Relaxed structures from a DFT study of Bi on Pb's site in PbZrO3 (Pbam)

They can include metastable forms and reference structures, such as a clean host or a free molecule. Learned potentials proposed many of the starting structures, and made any amorphous part.

A periodic cell (BiO48Pb15Zr16, charge -1), relaxed in r2SCAN:
80
Lattice="-5.9157 0 8.2202 5.9157 0 8.2202 0 11.8259 0" pbc="T T T"
O -0.249 9.069 1.86
Zr -1.407 7.378 2.032
O 0.186 2.818 2.149
O 0.056 5.955 2.242
O 0.078 0.069 2.466
Bi 1.281 1.644 3.827
O -1.963 1.661 4.083
O 1.723 3.987 4.122
Pb -1.816 4.465 4.091
Pb 1.787 7.409 4.075
O -1.653 7.752 4.084
O 1.353 10.064 4.098
Pb -1.132 10.318 4.054
O -2.954 5.896 5.748
O 2.945 5.928 5.785
O -0.015 5.864 5.942
O 2.88 0.074 6.037
Zr -1.408 1.499 6.032
O -0.195 11.624 6.014
Zr -4.377 10.374 6.14
Zr 4.367 1.445 6.161
Zr 1.422 4.444 6.167
Zr -1.395 7.389 6.151
Zr 1.532 10.37 6.152
O -3.03 0.094 6.268
O -0.052 8.861 6.26
O 3.17 3.13 6.395
O -3.088 8.771 6.378
O 2.845 8.789 6.429
O -2.795 3.07 6.481
O 0.067 2.95 6.633
Pb -4.561 1.448 7.962
Pb -1.296 10.531 8.08
O -1.233 1.142 8.25
O 4.754 1.24 8.222
Pb -1.638 4.27 8.162
Pb 4.141 4.35 8.21
O -4.255 4.822 8.214
O 1.794 4.822 8.211
O -1.762 7.113 8.213
O 4.147 7.052 8.215
Pb -4.162 7.478 8.156
Pb 1.745 7.508 8.158
Pb 4.708 10.359 8.164
O 1.187 10.528 8.211
O -4.736 10.653 8.245
Pb 1.116 1.517 8.366
O 3.078 3.042 9.945
O -2.78 3.115 9.871
O 0.087 2.908 10.012
O -3.264 8.613 10.098
O 2.701 8.642 10.075
Zr -4.433 4.48 10.237
Zr -1.429 7.391 10.248
O -0.255 9.064 10.223
Zr 1.54 10.377 10.237
O -2.637 11.452 10.222
O 3.104 11.67 10.214
Zr -1.655 1.455 10.339
Zr 4.371 1.456 10.276
Zr 1.407 4.458 10.266
Zr -4.355 10.357 10.264
O 0.057 5.988 10.437
O 0.114 0.098 10.548
O -2.927 5.876 10.712
O 3.015 5.853 10.672
Pb -1.152 10.31 12.132
Pb 1.824 7.437 12.249
O -1.283 1.795 12.336
O 1.646 4.043 12.306
O -1.663 7.78 12.333
O 1.403 10.097 12.326
Pb 1.239 1.527 12.371
Pb -1.758 4.476 12.419
O -0.002 0.002 14.182
O -0.041 5.876 14.184
Zr 1.44 4.464 14.388
Zr -1.408 7.404 14.369
O 0.226 2.807 14.55
O -0.096 8.947 14.633

A periodic cell (BiO48Pb15Zr16, charge -1), relaxed in r2SCAN:
80
Lattice="-5.9157 0 8.2202 5.9157 0 8.2202 0 11.8259 0" pbc="T T T"
O -0.222 9.061 1.847
O 0.219 2.808 2.037
Zr -1.406 7.4 2.021
O 0.036 5.947 2.198
O 0.074 0.085 2.449
Bi 1.153 1.685 3.861
O -2.107 1.629 4.056
O 1.688 4.013 4.105
Pb -1.822 4.49 4.067
Pb 1.81 7.459 4.114
O -1.651 7.757 4.072
O 1.378 10.04 4.084
Pb -1.117 10.271 4.142
O -2.92 5.888 5.714
O 2.998 5.889 5.761
O -0.055 11.738 5.93
Zr -1.404 1.519 5.984
O 0.026 5.926 5.964
Zr 4.378 1.459 6.134
Zr -4.362 10.402 6.141
Zr 1.553 10.383 6.147
O 2.998 11.805 6.11
Zr 1.436 4.468 6.16
Zr -1.403 7.392 6.153
O -0.148 8.963 6.181
O -2.898 11.809 6.222
O -3.146 8.725 6.343
O -2.783 3.078 6.443
O 3.127 3.086 6.412
O 2.775 8.712 6.361
O 0.087 2.974 6.613
Pb -4.657 1.496 8.068
Pb -1.313 10.567 8.095
O -1.201 1.154 8.204
O 4.778 1.22 8.216
Pb -1.648 4.26 8.155
Pb 4.153 4.35 8.195
O -4.217 4.832 8.197
O 1.805 4.852 8.203
O -1.768 7.127 8.199
O 4.135 7.074 8.197
Pb -4.176 7.492 8.167
Pb 1.745 7.501 8.173
Pb 4.696 10.39 8.164
O 1.18 10.496 8.188
O -4.742 10.665 8.228
Pb 1.149 1.534 8.301
O -2.785 3.089 9.894
O 3.1 3.063 9.921
O 0.111 2.908 9.98
O -3.241 8.648 10.075
O 2.715 8.659 10.061
O 3.076 11.697 10.145
Zr -4.43 4.506 10.226
Zr -1.427 7.409 10.237
O -0.246 9.068 10.215
Zr 1.54 10.376 10.219
O -2.685 11.533 10.181
Zr 4.355 1.449 10.29
Zr -1.601 1.459 10.306
Zr 1.415 4.475 10.252
Zr -4.364 10.375 10.264
O 0.045 5.982 10.42
O 0.108 0.095 10.515
O -2.914 5.878 10.686
O 3.013 5.866 10.662
Pb -1.115 10.308 12.172
Pb 1.26 1.527 12.348
O -1.32 1.796 12.317
O 1.649 4.047 12.292
Pb 1.824 7.451 12.285
O -1.66 7.785 12.32
O 1.393 10.116 12.311
Pb -1.765 4.484 12.36
O 0.057 0.054 14.151
O 0.017 5.929 14.171
Zr 1.449 4.464 14.373
Zr -1.396 7.406 14.362
O 0.189 2.857 14.578
O -0.143 8.997 14.584

A periodic cell (BiO48Pb15Zr16, charge -2, atomic moments summing to 0.7 μB), relaxed in r2SCAN:
80
Lattice="-5.9157 0 8.2202 5.9157 0 8.2202 0 11.8259 0" pbc="T T T"
O -0.015 3.006 1.655
Zr 1.425 4.449 1.999
Zr -1.418 7.356 2.033
O -0.006 11.754 2.012
O -0.19 8.963 2.088
Zr -1.427 1.475 2.174
O 0.026 5.927 2.275
O -2.104 1.587 4.103
Bi 1.319 1.614 4.091
O 1.596 3.899 4.099
Pb -1.844 4.472 4.096
Pb 1.765 7.38 4.116
O -1.707 7.724 4.102
Pb -1.124 10.107 4.106
O 1.367 10.251 4.102
O -2.914 5.829 5.733
O 2.973 5.845 5.695
O 0.04 5.936 5.927
Zr -1.429 1.473 6.03
Zr 4.293 1.427 6.107
O -0.187 8.962 6.111
Zr 1.421 4.438 6.204
Zr -1.416 7.354 6.172
Zr -4.383 10.386 6.171
Zr 1.549 10.356 6.171
O -0.016 11.749 6.184
O 2.691 8.609 6.303
O -3.182 8.654 6.287
O 3.181 11.557 6.271
O -2.827 11.694 6.292
O 3.085 3.058 6.448
O -2.891 2.983 6.475
O -0.026 3.012 6.534
Pb -4.773 1.525 8.041
Pb -1.342 10.617 8.071
O -1.278 1.237 8.228
O 4.629 1.235 8.199
Pb -1.698 4.178 8.168
O -4.229 4.818 8.206
O 1.687 4.814 8.217
O -1.758 7.149 8.211
O 4.153 7.142 8.212
Pb -4.197 7.604 8.196
Pb 1.721 7.592 8.224
O -4.649 10.236 8.208
O 1.263 10.252 8.215
Pb 4.218 4.182 8.26
Pb 1.135 1.507 8.407
Pb 4.572 10.618 8.361
O 0.058 2.924 9.987
O 3.033 2.99 9.96
O -2.837 3.053 9.961
O -3.222 8.61 10.118
O 2.736 8.658 10.127
O -2.727 11.549 10.144
O 3.093 11.691 10.134
O 0.164 0.148 10.321
Zr -1.63 1.429 10.325
Zr 1.403 4.452 10.253
Zr -1.437 7.381 10.252
O -0.207 9.002 10.317
Zr -4.364 10.351 10.255
Zr 1.533 10.381 10.255
O 0 5.931 10.498
O -2.941 5.844 10.724
O 2.997 5.832 10.691
Pb 1.272 1.497 12.326
O -1.186 1.693 12.325
O 1.614 3.998 12.322
Pb -1.77 4.499 12.328
Pb 1.796 7.453 12.329
O -1.717 7.758 12.322
Pb -1.139 10.098 12.325
O 1.395 10.208 12.322
O -0.004 5.925 14.143
O 0.155 0.137 14.323
O -0.206 8.998 14.323
Zr 1.407 4.45 14.393
Zr -1.435 7.378 14.392
O 0.063 2.919 14.662

A periodic cell (BiO48Pb15Zr16, charge -3), relaxed in r2SCAN:
80
Lattice="-5.9157 0 8.2202 5.9157 0 8.2202 0 11.8259 0" pbc="T T T"
O -0.062 3.044 1.637
Zr 1.423 4.408 2.033
Zr -1.397 7.358 2.049
O -0.131 11.675 1.975
Zr -1.4 1.485 2.131
O -0.12 8.93 2.213
O 0.03 5.923 2.308
Bi 1.598 1.516 4.089
O -1.894 1.639 4.109
O 1.663 3.94 4.109
Pb -1.851 4.468 4.113
O -1.736 7.727 4.112
Pb -1.117 10.135 4.077
O 1.404 10.505 4.102
Pb 1.742 7.36 4.151
O 2.973 5.894 5.709
O -2.894 5.844 5.775
O 0.063 5.959 5.887
O -0.125 8.959 6.018
Zr -1.413 1.487 6.085
Zr 4.221 1.454 6.054
Zr 1.435 4.42 6.189
Zr -1.393 7.373 6.158
Zr -4.389 10.398 6.172
Zr 1.55 10.429 6.168
O 2.688 8.649 6.265
O -3.157 8.695 6.315
O 3.29 11.467 6.325
O -2.855 11.741 6.326
O -0.07 11.729 6.357
O -2.918 2.984 6.464
O -0.061 3.052 6.517
O 3.13 3.141 6.51
Pb -4.789 1.512 7.924
Pb -1.383 10.654 8.115
O 4.614 1.232 8.16
Pb -1.69 4.213 8.151
O -4.227 4.835 8.225
O 1.645 4.812 8.214
O -1.732 7.176 8.206
O 4.185 7.237 8.224
Pb -4.157 7.58 8.204
Pb 1.73 7.694 8.216
O 1.342 10.18 8.223
O -4.696 10.293 8.204
O -1.342 1.328 8.278
Pb 4.241 4.219 8.271
Pb 4.53 10.628 8.332
Pb 1.113 1.54 8.477
O 0.083 2.931 10.04
O 3.023 3.003 9.958
O -2.748 3.195 9.982
O -3.205 8.667 10.092
O -2.688 11.501 10.066
O 3.015 11.785 10.137
Zr 1.407 4.481 10.239
O 2.755 8.684 10.184
Zr -4.378 10.392 10.242
O 0.115 0.129 10.306
Zr -1.447 7.41 10.259
O -0.181 9.002 10.328
Zr 1.524 10.414 10.264
Zr -1.715 1.457 10.377
O -0.021 5.941 10.51
O -2.966 5.909 10.726
O 2.999 5.857 10.682
Pb 1.282 1.539 12.298
O -1.048 1.758 12.323
O 1.621 4.041 12.333
Pb -1.76 4.55 12.283
Pb 1.8 7.489 12.288
O -1.699 7.786 12.322
Pb -1.149 10.123 12.333
O 1.413 10.217 12.327
O 0.005 5.972 14.176
O 0.182 0.194 14.277
O -0.208 9.042 14.314
Zr 1.402 4.483 14.406
Zr -1.44 7.413 14.393
O 0.045 2.968 14.662

A periodic cell (BiO48Pb15Zr16, charge -3), relaxed in r2SCAN:
80
Lattice="-5.9157 0 8.2202 5.9157 0 8.2202 0 11.8259 0" pbc="T T T"
O -0.057 3.008 1.631
O -0.096 11.686 1.895
Zr 1.422 4.391 2.025
Zr -1.406 7.34 2.045
Zr -1.417 1.463 2.126
O -0.134 8.92 2.204
O 0.029 5.907 2.307
Bi 1.591 1.5 4.1
O -1.902 1.608 4.102
O 1.643 3.916 4.103
Pb -1.861 4.45 4.101
Pb 1.741 7.333 4.107
O -1.741 7.702 4.103
Pb -1.13 10.098 4.1
O 1.387 10.48 4.101
O 2.954 5.871 5.701
O -2.913 5.825 5.761
O 0.039 5.916 5.896
O -0.137 8.925 6.004
Zr 4.201 1.431 6.05
Zr -1.421 1.465 6.078
Zr 1.423 4.393 6.182
Zr -1.405 7.34 6.157
Zr -4.398 10.386 6.165
Zr 1.534 10.389 6.172
O 2.687 8.629 6.284
O -3.168 8.66 6.272
O 3.252 11.456 6.333
O -2.871 11.726 6.309
O -0.093 11.689 6.321
O -2.905 2.973 6.459
O 3.142 3.143 6.485
O -0.061 3.016 6.555
Pb -4.821 1.513 7.962
O 4.582 1.243 8.149
Pb -1.396 10.628 8.103
Pb -1.694 4.197 8.153
O -4.253 4.795 8.215
O 1.659 4.793 8.211
O -1.738 7.187 8.203
O 4.176 7.194 8.22
Pb -4.184 7.631 8.201
Pb 1.727 7.644 8.221
O -4.635 10.179 8.199
O 1.297 10.174 8.223
O -1.333 1.259 8.274
Pb 4.221 4.205 8.276
Pb 4.514 10.621 8.319
Pb 1.094 1.514 8.466
O -2.775 3.143 9.947
O 0.061 2.92 10.014
O 3.017 2.978 9.967
O -3.224 8.63 10.13
O -2.676 11.465 10.083
O 3.042 11.729 10.119
Zr 1.396 4.461 10.239
O 2.75 8.661 10.158
Zr -4.383 10.383 10.248
O 0.134 0.122 10.332
Zr -1.453 7.388 10.254
O -0.194 8.984 10.336
Zr 1.518 10.387 10.261
Zr -1.715 1.431 10.374
O -0.029 5.919 10.499
O 2.997 5.83 10.669
O -2.966 5.872 10.722
Pb 1.27 1.522 12.328
O -1.056 1.726 12.322
O 1.615 4.013 12.324
Pb -1.756 4.536 12.319
Pb 1.794 7.479 12.319
O -1.712 7.754 12.322
Pb -1.154 10.097 12.327
O 1.415 10.181 12.322
O -0.028 5.922 14.151
O 0.139 0.126 14.301
O -0.201 8.99 14.304
Zr 1.396 4.461 14.408
Zr -1.454 7.387 14.39
O 0.061 2.918 14.631

A periodic cell (BiO48Pb15Zr16, charge -3), relaxed in r2SCAN with forces of up to 0.16 eV/Å left:
80
Lattice="-5.9157 0 8.2202 5.9157 0 8.2202 0 11.8259 0" pbc="T T T"
O -0.144 3.113 1.28
Zr 1.399 4.257 2.049
O -0.219 9.016 2.036
Zr -1.422 1.563 2.112
Zr -1.383 7.35 2.058
O 0.048 5.9 2.266
O 0.066 0.018 2.396
Bi 1.207 1.712 3.876
Pb -1.138 10.287 3.964
O -2.103 1.547 4.089
Pb -1.854 4.498 4.15
Pb 1.751 7.315 4.054
O -1.672 7.747 4.122
O 1.368 10.046 4.11
O 1.698 4.111 4.17
O -2.928 5.862 5.772
O 3 5.888 5.814
O -0.003 5.902 5.942
Zr -1.409 1.494 6.008
Zr 4.316 1.443 6.126
Zr 1.534 10.37 6.127
Zr 1.428 4.449 6.224
Zr -1.402 7.397 6.17
Zr -4.373 10.377 6.198
O 3.18 11.58 6.214
O -0.125 11.654 6.162
O -0.1 8.895 6.296
O -2.873 11.753 6.321
O -2.851 3.024 6.438
O -3.157 8.703 6.386
O 2.743 8.687 6.388
O 3.051 3.005 6.532
O 0.005 2.991 6.606
Pb -4.739 1.465 7.983
Pb -1.316 10.597 8.016
Pb -1.674 4.291 8.143
O 4.716 1.044 8.208
O -1.253 1.204 8.247
Pb 4.238 4.333 8.195
O -4.176 4.838 8.222
O 1.64 4.868 8.245
O -1.767 7.105 8.232
O 4.189 7.207 8.244
Pb -4.158 7.385 8.233
Pb 1.713 7.623 8.213
O 1.291 10.381 8.227
O -4.784 10.522 8.246
Pb 4.527 10.503 8.226
Pb 1.115 1.551 8.371
O 3.037 3.034 9.947
O -2.703 3.179 9.912
O 0.102 2.908 10.026
O -3.231 8.62 10.097
O 2.727 8.664 10.166
O -2.735 11.553 10.191
O 3.151 11.682 10.198
Zr -1.655 1.447 10.324
Zr 1.411 4.465 10.26
Zr -1.435 7.398 10.268
O -0.185 9.007 10.313
Zr -4.36 10.346 10.264
Zr 1.555 10.42 10.256
O 0.139 0.139 10.444
O -0.003 5.946 10.528
O -2.951 5.875 10.702
O 3 5.867 10.708
Pb 1.258 1.507 12.307
O -1.292 1.758 12.333
O 1.623 4.05 12.341
Pb -1.785 4.55 12.29
Pb 1.817 7.486 12.267
O -1.708 7.77 12.341
Pb -1.104 10.173 12.304
O 1.424 10.185 12.346
O 0.167 0.172 14.201
O 0.029 5.978 14.233
Zr 1.41 4.466 14.409
Zr -1.438 7.414 14.407
O -0.22 9.072 14.389
O 0.049 2.937 14.663

A periodic cell (BiO48Pb15Zr16, charge -3), relaxed in r2SCAN with forces of up to 0.18 eV/Å left:
80
Lattice="-5.9157 0 8.2202 5.9157 0 8.2202 0 11.8259 0" pbc="T T T"
O 0.026 2.944 1.542
O -0.197 8.99 1.844
O 0.126 6.029 1.989
Zr -1.41 7.366 2.027
Zr -1.45 1.453 2.082
O -0.061 11.727 2.322
O -1.421 1.84 4.106
Bi 1.904 2.265 4.107
O 0.762 4.304 4.105
Pb -1.716 4.401 4.102
Pb 1.749 7.465 4.106
O -1.558 7.613 4.106
O 1.295 9.984 4.106
Pb -1.11 10.405 4.102
O 3.042 5.757 5.751
O -2.857 5.81 5.879
O -0.06 11.727 5.891
O -2.944 11.811 6.014
Zr -1.452 1.452 6.13
O 3.094 11.663 6.127
Zr 4.35 1.46 6.243
Zr 1.475 4.41 6.174
O 0.137 6.04 6.224
Zr -1.411 7.367 6.182
O 2.641 8.612 6.247
O -3.189 8.693 6.211
Zr -4.38 10.367 6.166
Zr 1.529 10.378 6.153
O -2.871 2.992 6.436
O -0.196 8.991 6.377
O 0.026 2.947 6.665
O 3.107 2.967 6.927
Pb -4.619 1.622 8.134
Pb -1.699 4.372 8.056
O -1.184 0.992 8.21
O 4.73 0.986 8.222
O -4.196 4.861 8.19
O 1.718 4.858 8.242
O -1.846 7.215 8.241
O 4.07 7.221 8.19
Pb 1.632 7.36 8.173
Pb -1.217 10.34 8.157
O -4.711 10.562 8.206
O 1.21 10.565 8.225
Pb 1.295 1.625 8.296
Pb -4.279 7.358 8.252
Pb 4.697 10.338 8.276
Pb 4.22 4.371 8.372
O -2.809 2.971 9.509
O 0.095 2.887 10.017
O 3.05 2.999 10
O -0.268 9.076 10.104
Zr -1.567 1.461 10.191
O -3.27 8.617 10.182
O 2.729 8.697 10.226
Zr -4.44 4.407 10.257
Zr 1.402 4.499 10.29
O 0.1 6.074 10.324
Zr -1.448 7.412 10.279
Zr -4.385 10.377 10.278
Zr 1.534 10.369 10.266
O -2.827 11.668 10.3
O 2.97 11.815 10.422
O 0.069 0.071 10.634
O 3.05 5.819 10.558
O -2.879 5.76 10.682
Pb 1.169 1.45 12.323
O -1.444 1.674 12.327
O 1.534 4.129 12.327
Pb -1.721 4.453 12.323
Pb 1.861 7.521 12.318
O -1.655 7.742 12.326
O 1.274 10.006 12.326
Pb -1.159 10.394 12.333
O 0.07 0.071 14.017
O 0.104 6.077 14.334
Zr 1.403 4.498 14.361
Zr -1.447 7.41 14.372
O -0.275 9.082 14.542
O 0.092 2.89 14.641

A periodic cell (BiO48Pb15Zr16, charge -2, atomic moments summing to 0.7 μB), relaxed in r2SCAN:
80
Lattice="-5.9157 0 8.2202 5.9157 0 8.2202 0 11.8259 0" pbc="T T T"
O -0.011 3.036 1.567
Zr 1.439 4.453 2.002
Zr -1.406 7.392 2.044
O -0.192 8.997 1.994
Zr -1.444 1.502 2.177
O 0.04 5.946 2.242
O 0.025 11.797 2.366
O -2.165 1.53 4.105
Bi 1.192 1.676 4.064
O 1.647 3.99 4.109
Pb -1.844 4.51 4.106
Pb 1.768 7.436 4.108
O -1.68 7.734 4.108
O 1.415 10.026 4.109
Pb -1.131 10.264 4.099
O -2.914 5.855 5.744
O 3.001 5.856 5.749
O -0.028 11.748 5.926
Zr -1.44 1.498 6.026
O 0.035 5.938 5.968
Zr 4.324 1.44 6.132
Zr 1.438 4.455 6.211
Zr -1.406 7.388 6.172
O -0.171 8.968 6.23
Zr -4.376 10.397 6.189
Zr 1.544 10.363 6.157
O 3.183 11.58 6.242
O -3.187 8.681 6.345
O -2.829 11.71 6.29
O 2.7 8.637 6.361
O -2.861 3.026 6.472
O 3.073 3.034 6.51
O 0.005 3.016 6.609
Pb -4.741 1.521 8.071
Pb -1.328 10.557 8.107
O -1.207 1.147 8.21
O 4.718 1.119 8.231
Pb -1.674 4.255 8.167
O -4.2 4.879 8.205
O 1.706 4.872 8.23
O -1.774 7.125 8.218
O 4.146 7.136 8.22
Pb -4.182 7.496 8.211
Pb 1.728 7.512 8.223
O -4.752 10.505 8.236
O 1.193 10.482 8.206
Pb 4.24 4.262 8.261
Pb 4.571 10.531 8.283
Pb 1.162 1.531 8.356
O -2.828 3.055 9.918
O 0.068 2.934 9.974
O 3.052 3.024 9.959
O -3.222 8.635 10.079
O 2.723 8.672 10.103
Zr 1.545 10.4 10.248
O -2.727 11.573 10.183
O 3.115 11.689 10.162
Zr -1.601 1.44 10.308
Zr 1.409 4.466 10.263
Zr -1.43 7.407 10.256
O -0.216 9.044 10.265
Zr -4.369 10.364 10.274
O 0.155 0.158 10.452
O 0.02 5.965 10.485
O -2.92 5.86 10.69
O 3.002 5.856 10.692
Pb 1.249 1.488 12.328
O -1.314 1.764 12.33
O 1.619 4.047 12.328
Pb -1.78 4.52 12.323
Pb 1.813 7.472 12.32
O -1.709 7.784 12.329
Pb -1.117 10.182 12.322
O 1.406 10.179 12.33
O 0.152 0.157 14.199
O 0.024 5.967 14.178
Zr 1.413 4.466 14.391
Zr -1.43 7.404 14.399
O -0.223 9.051 14.4
O 0.066 2.936 14.689

A periodic cell (BiO96Pb31Zr32, charge +1), relaxed in r2SCAN:
160
Lattice="0 11.8259 -8.2202 0 -11.8259 -8.2202 -11.8314 0 -8.2202" pbc="T T T"
O -8.901 0.035 -22.42
O -11.784 0.061 -22.107
O -10.491 -1.875 -20.55
Bi -10.892 1.507 -20.568
O -10.19 4 -20.548
O -11.778 0.067 -18.995
O -5.912 0.001 -18.874
O -8.888 0.023 -18.672
O -11.825 -5.905 -18.636
Zr -10.407 -7.381 -18.496
Zr -10.284 -1.468 -18.511
Zr -7.452 1.468 -18.506
Zr -10.39 4.448 -18.501
O -11.63 -9.014 -18.251
O -6.1 -2.818 -18.251
O -11.581 2.759 -18.338
O -5.71 2.819 -18.252
O -9.062 -3.085 -18.244
O -8.655 3.109 -18.244
O -10.665 -1.113 -16.456
Pb -4.712 1.532 -16.459
Pb -10.574 -10.304 -16.445
Pb -7.645 -7.444 -16.446
O -10.059 -7.072 -16.432
O -7.699 -4.776 -16.436
Pb -10.075 -4.388 -16.438
Pb -7.121 -1.529 -16.441
O -4.731 -1.136 -16.437
O -7.089 1.14 -16.444
O -1.152 1.149 -16.424
Pb -10.577 1.524 -16.438
Pb -7.645 4.382 -16.435
O -10.055 4.758 -16.446
O -7.698 7.051 -16.443
Pb -10.075 7.434 -16.441
O -8.65 -8.713 -14.633
O -9.068 -3.096 -14.633
O -3.15 -3.098 -14.63
O -6.104 -2.817 -14.626
O -0.218 -2.768 -14.608
O -11.627 2.811 -14.632
O -5.713 2.819 -14.632
O -8.674 3.097 -14.627
O -2.748 3.102 -14.613
O -9.056 8.745 -14.637
O -11.566 -9.082 -14.521
Zr -7.452 -10.358 -14.373
Zr -10.387 -7.375 -14.377
Zr -4.488 -7.377 -14.383
Zr -7.335 -4.444 -14.38
Zr -10.29 -1.459 -14.39
Zr -4.377 -1.47 -14.382
Zr -7.443 1.47 -14.386
Zr -1.563 1.472 -14.43
Zr -10.406 4.445 -14.384
Zr -4.494 4.455 -14.379
Zr -7.332 7.381 -14.383
Zr -10.283 10.355 -14.37
O -5.915 -5.913 -14.233
O -8.868 0.005 -14.247
O -2.925 -0.016 -14.214
O -11.826 5.92 -14.244
O -5.912 5.916 -14.237
O -8.879 -5.915 -13.984
O -2.948 -5.907 -14.011
O -11.829 0 -14.008
O -5.903 0.004 -14.003
O -8.872 5.916 -14.014
O -2.955 5.922 -14.007
Pb -4.752 -10.354 -12.33
O -7.224 -9.974 -12.329
O -4.274 -7.741 -12.33
Pb -7.691 -7.389 -12.328
Pb -1.792 -7.369 -12.331
Pb -10.026 -4.421 -12.326
Pb -4.119 -4.449 -12.33
O -7.549 -4.063 -12.33
O -1.627 -4.08 -12.33
O -10.494 -1.819 -12.329
O -4.585 -1.842 -12.329
Pb -7.069 -1.463 -12.329
Pb -1.174 -1.52 -12.326
Pb -10.657 1.469 -12.331
Pb -4.777 1.479 -12.329
O -7.231 1.839 -12.33
O -1.237 1.889 -12.33
O -10.197 4.078 -12.33
O -4.285 4.087 -12.33
Pb -7.714 4.449 -12.33
Pb -1.79 4.498 -12.33
Pb -10.029 7.364 -12.328
Pb -4.115 7.4 -12.329
O -7.548 7.746 -12.329
O -4.579 9.994 -12.329
Pb -7.06 10.359 -12.327
O -8.877 -5.915 -10.673
O -11.829 0.002 -10.65
O -5.902 0.005 -10.655
O -2.954 5.92 -10.652
O -2.947 -5.909 -10.649
O -8.871 5.914 -10.644
O -5.914 -5.912 -10.427
O -8.87 0.005 -10.411
O -2.922 -0.019 -10.448
O -5.912 5.917 -10.423
O -0.001 5.897 -10.439
Zr -1.524 -10.35 -10.284
Zr -4.489 -7.377 -10.278
Zr -7.335 -4.444 -10.279
Zr -1.419 -4.441 -10.275
Zr -10.291 -1.459 -10.27
Zr -4.375 -1.469 -10.278
Zr -7.444 1.47 -10.273
Zr -4.495 4.454 -10.281
Zr -7.333 7.381 -10.276
Zr -1.413 7.377 -10.28
Zr -4.372 10.365 -10.275
Zr -1.557 1.472 -10.232
O -0.222 -2.765 -10.055
O -2.751 -8.72 -10.031
O -9.07 -3.098 -10.027
O -3.153 -3.101 -10.031
O -6.107 -2.815 -10.032
O -5.718 2.821 -10.027
O -8.678 3.095 -10.03
O -2.752 3.097 -10.046
O -3.139 8.735 -10.029
O -0.182 9.009 -10.022
Pb -1.223 10.275 -8.252
Pb -1.748 -7.407 -8.245
O -4.117 -7.049 -8.218
O -1.769 -4.77 -8.219
Pb -4.173 -4.376 -8.214
Pb -1.224 -1.55 -8.186
Pb -7.118 -1.531 -8.218
O -10.664 -1.109 -8.203
O -4.73 -1.136 -8.222
O -7.091 1.14 -8.215
O -1.154 1.142 -8.235
Pb -4.711 1.533 -8.203
Pb -1.747 4.415 -8.2
O -4.118 4.776 -8.222
O -1.769 7.056 -8.22
Pb -4.172 7.449 -8.223
O -3.136 -3.088 -6.41
O -6.095 -2.821 -6.409
O -0.18 -2.82 -6.415
O -5.709 2.817 -6.407
O -2.749 3.107 -6.409
Zr -1.413 -4.449 -6.158
Zr -4.372 -1.461 -6.163
Zr -1.524 1.475 -6.158
Zr -1.418 7.385 -6.164
O -0.005 -5.934 -5.999
O -2.95 0.01 -6.026
O -5.914 -0.001 -5.786
O -1.621 -4.075 -4.109
Pb -1.148 -1.459 -4.109
O -1.321 1.837 -4.11
O -2.95 0.01 -2.191
